Calculations on B₅InP₆ (Amm2) with GFN1-xTB (tight binding) yield a min. optical phonon freq. at Γ (imag. as negative) of -359.9 cm⁻¹.
With DFT-PBEsol, we obtain for InN₄Sc₂Y (I4/mmm) a min. optical phonon freq. at Γ (imag. as negative) of 106.3 cm⁻¹.
Calculations on AlPtTa₆ (Pm3̄) with PET-OMAD-S (machine-learned potential) yield a min. optical phonon freq. at Γ (imag. as negative) of 95.01 cm⁻¹.
Calculations on a two-dimensional crystal of BrHfN (under an in-plane biaxial strain of +3%) with PET-OMat-S+D3(BJ) (machine-learned potential) yield a min. optical phonon freq. at Γ (imag. as negative) of 47.69 cm⁻¹.
With PET-OMat-S (machine-learned potential), we obtain for YbC6 (P63/mmc) a min. optical phonon freq. at Γ (imag. as negative) of 57.14 cm⁻¹.
With MACE-MPA-0 (machine-learned potential), we obtain for ordered HgS₀.₈Se₀.₂ (R3m) a min. optical phonon freq. at Γ (imag. as negative) of 17.45 cm⁻¹.
Calculations on a two-dimensional crystal of ordered W₀.₅Mo₀.₅SSe (uniaxial strain of +0.8% parallel to the shortest primitive vector) with GFN1-xTB (tight binding) yield a min. optical phonon freq. at Γ (imag. as negative) of 97.30 cm⁻¹.
With PET-MAD-S 1.6 (machine-learned potential), we obtain for ordered Ta₀.₂₅Nb₀.₇₅P (Pmm2) a min. optical phonon freq. at Γ (imag. as negative) of 77.65 cm⁻¹.
With PET-OMat-S (machine-learned potential), we obtain for tetragonal WSi2 (I4/mmm) a min. optical phonon freq. at Γ (imag. as negative) of 254.3 cm⁻¹.
With DFT (LDA), we obtain for ordered Si₀.₂₅Ge₀.₇₅ (P4̄m2) a min. optical phonon freq. at Γ (imag. as negative) of 83.75 cm⁻¹.
With RPBE, we obtain for PbSn2SSe2 (P-3m1) a min. optical phonon freq. at Γ (imag. as negative) of -35.48 cm⁻¹.
Calculations on NbSi₄Ti (I4/mmm) with MACE-MPA-0 (machine-learned potential) yield a min. optical phonon freq. at Γ (imag. as negative) of -125.5 cm⁻¹.
Calculations on fluorite-type NiSi₂ (biaxially strained by +2% in the (111) plane, cell otherwise fixed) with GFN1-xTB (tight binding) yield a min. optical phonon freq. at Γ (imag. as negative) of 140.4 cm⁻¹.
Calculations on Li2TiWO6 (R3) with PW91 yield a min. optical phonon freq. at Γ (imag. as negative) of 176.6 cm⁻¹.
With GFN1-xTB (tight binding), we obtain for rock-salt SiC (Fm-3m) (+3% biaxial strain in the (001) plane, other dimensions held) a min. optical phonon freq. at Γ (imag. as negative) of -79.60 cm⁻¹.
With DFT-PBEsol, we obtain for rorisite (CaFCl) (P4/nmm) (at 10 GPa) a min. optical phonon freq. at Γ (imag. as negative) of 166.6 cm⁻¹, an orientationally averaged electronic relative permittivity εr,∞ of 3.329, a polarization-averaged long-wavelength refractive index of 1.825 and a birefringence n∥ − n⊥ relative to the optic axis of -0.034. Measurements on CaFCl (P4/nmm) at ambient pressure find a refractive index of 1.635 (at 589 nm, along c).